Q: What does r²SCAN give for LaWN3 in C2/m (no spin)?
A: The computed band gap is 2.23 eV.
In experiments on LaWN3 (R3c), the band gap is 1.2 eV (powder).